DFT results

AM05 predicts that Ti4InGa (C2/m) has a ΔEf of -0.28 eV/atom.
PET-OMat-S (machine-learned potential) gives Al5PBi2Sb2 (Imm2) a ΔEf of -0.09 eV/atom.
DFT (PBEsol) gives AlInPSb (R3m) a ΔEf of -0.14 eV/atom.
HSE06 hybrid DFT gives Mn₂BaNAs (I4mm) (remark: doubtful: it relaxed to a cell whose proportions differ from the given one's by over 8%) a ΔEf of -0.49 eV/atom.
rVV10 predicts that SbTe (I4/mmm) has a ΔEf of 0.00 eV/atom.
DFT-LDA gives Cs2SrCaH6 (Fm-3m) (remark: doubtful: it includes the strain energy of another functional's geometry) a ΔEf of -0.50 eV/atom.
DFT (PBEsol) gives Al4BAs5 (R3m) a ΔEf of -0.22 eV/atom.
r2SCAN meta-GGA predicts that Cu₃Hg₂Ti (P3̄m1) has a ΔEf of 0.11 eV/atom.
DFT (PBEsol) predicts that Zr₂HfO₆ (P3̄1m) has a ΔEf of -3.37 eV/atom.
PET-OMat-S+D3(BJ) (machine-learned potential) gives SnRbSb (R3m) a ΔEf of -0.33 eV/atom.
SevenNet-l3i5 (machine-learned potential) predicts that Ti2SO2 (C2) has a ΔEf of -2.26 eV/atom.
HSE06 hybrid DFT predicts that GaAl₄N₅ (Immm) has a ΔEf of -1.09 eV/atom.
r2SCAN meta-GGA gives AuPd₄Hf (F4̄3m) a ΔEf of -0.44 eV/atom.
DFT (PBEsol) gives In4GaAs2Bi3 (R3m) a ΔEf of 0.00 eV/atom.
RPA@r2SCAN predicts that AlW (Pm3̄m) (remark: doubtful: it includes the strain energy of another functional's geometry) has a ΔEf of 0.36 eV/atom.
DFT (PBEsol) predicts that LaAl2Si2 (P-3m1) has a ΔEf of -0.43 eV/atom.
SG4 gives In₂SiGeS₆ (Cm) (remark: doubtful: it includes the strain energy of another functional's geometry) a ΔEf of -0.41 eV/atom.
HSE06 hybrid DFT gives SrH₄O₂BrCl (Cm) (remark: doubtful: it relaxed to a cell whose proportions differ from the given one's by over 8%) a ΔEf of -1.56 eV/atom.
DFT (PBEsol) gives InAl3Sb2As2 (Cm) a ΔEf of -0.18 eV/atom.
r2SCAN meta-GGA predicts that Ba3SrN4Cl2 (P1) has a ΔEf of -1.42 eV/atom.
AM05 predicts that AgPdZr (I4mm) has a ΔEf of -0.47 eV/atom.
HSE06 hybrid DFT gives magnesium antimonate (P3̄1m) (remark: doubtful: two programs disagree under PBEsol) a ΔEf of -1.72 eV/atom. As measured, MgSb2O6 (bystromite (tetragonal), P42/mnm) has a formation enthalpy of -1743 kJ/mol (powder, 298.15 K, high-temperature oxide melt solution calorimetry).
MS-PBEl predicts that SnAuPdSc (F4̄3m) has a ΔEf of -0.80 eV/atom.
PET-MAD-S 1.6 (machine-learned potential) gives Ga₄Sc₃HfSb₄ (I4mm) a ΔEf of -0.51 eV/atom.